First-principles data

Formula  Space group  System  Functional  Remark  Result  experiment
MgZr3N4  Pm-3m  -  r2SCAN  doubtful  bulk modulus K 244 GPa  -
MgScInSiO₆  R3, no. 146  on the lattice of MgAlInSiO6  HSE12s  -  calculated minimum vertical band gap 6.052 eV  -
Rb₂VBr₅  I4mm, no. 107  -  r2SCAN  doubtful: the average over energy may be far from the value at the Fermi level itself, and can even change the other way  average DOS within approximately ±0.2 eV of the Fermi level 0.697 states/eV per atom  -
BeCu₂F₄  I-42m, no. 121  -  PBEsol  -  calculated minimum vertical band gap 0.211 eV  -
Li₄CuBr₅  R3m, no. 160  -  HSE06  -  calculated band gap 3.4 eV  -
Ba₃SrZn₃Br₁₄  P31m, no. 157  -  PBEsol  -  ΔHf -1.8 eV atom⁻¹  -
CuFeBr₂I₂  P1, no. 1  -1% biaxial strain in the (010) plane  r2SCAN+rVV10  doubtful  harmonic average of the effective mass of holes over crystal directions 1.596 m0  -
Rb₄PtAs₂  R-3m, no. 166  at 3 GPa  LDA  -  mean atomic volume 32 Å³ per atom  -
W₂Co₃Ni₃  R32, no. 155  +0.75% biaxial strain in the (0001) plane  MVS  -  average DOS within approximately ±0.2 eV of the Fermi level 0.748 states/eV per atom  -
NaLiSn₂Cl₆  R3, no. 146  -  r2SCAN  -  bulk modulus K 11 GPa  -
ZnV₂O₄  R3m, no. 160  no spin  HSE06  -  calculated band gap 0.0 eV  -
A15 Nb₃Pt  -  -3% biaxial strain in the (110) plane  r2SCAN  -  average DOS within approximately ±0.2 eV of the Fermi level 1.157 states/eV per atom; strain energy Es 34.29 meV/atom; mean in-plane stress σ∥ (positive = tensile) -11.17 GPa  -
VAu₄  C2/m, no. 12  +3% biaxial strain in the (100) plane, other dimensions held  MACE-MPA-0 (machine-learned potential)  -  strain energy Es 24.47 meV/atom; mean in-plane stress σ∥ (positive = tensile) 6.847 GPa  -
Na₂ZnMnCl₆  R3, no. 146  -  r2SCAN  doubtful  harmonic average of the effective mass of holes over crystal directions 1.323 m0  -
Mg₂GeO₄  Fd-3m, no. 227  on the lattice of Mg2SiO4  PBEsol  without LO-TO splitting  highest-frequency Γ mode without LO–TO splitting 811 cm⁻¹  unstrained Mg2GeO4 (Fd-3m): highest zone-centre phonon 777 cm⁻¹ (powder, Raman)
Al₄CO₄  Cmc2₁, no. 36  -0.5% uniaxial strain along [100]  PBEsol  -  mean atomic volume 12 Å³ per atom  unstrained Al4CO4 (Cmc21): volume 12.46 Å³/atom (diffraction)
WCu₄  R-3m, no. 166  on the lattice of WPd4  HSE06  -  calculated band gap 0.0 eV  -
GaInN₂  P-3m1, no. 164  -  rev-vdW-DF2  -  ΔHf 0.0 eV atom⁻¹  -
MnFe₄Pt₃  Pm, no. 6  -  PBEsol  -  unit cell dimension a 2.653 Å; lattice constant b 8.472 Å; cell length c 4.492 Å; density ρ 14.20 g/cc; mean nearest-neighbour (NN) spacing 2.504 Å; β (conventional cell) 90.19 °  -
Cu₃AuSn₆  R-3m, no. 166  -  vdW-DF2  -  average DOS within approximately ±0.2 eV of the Fermi level 0.434 states/eV per atom  -
SnSe  P2₁/m, no. 11  -1% uniaxial strain along [100]  rVV10  -  mean atomic volume 28 Å³ per atom  unstrained SnSe (Fm-3m): volume 27.27 Å³/atom (diffraction)
LuSc₃Ru₆Ni₂  R3m, no. 160  -  PET-OMat-S (machine-learned potential)  -  bulk modulus K 174 GPa  -
Hf₂MnCo₃  R-3m, no. 166  -1.5% biaxial strain in the (0001) plane  PBEsol  -  out-of-plane strain ε⊥ for the (0001) orientation 1.182 %  -
C₄H₃N₃  Pc, no. 7  -  r2SCAN+D4  -  calculated minimum vertical band gap 4.691 eV  -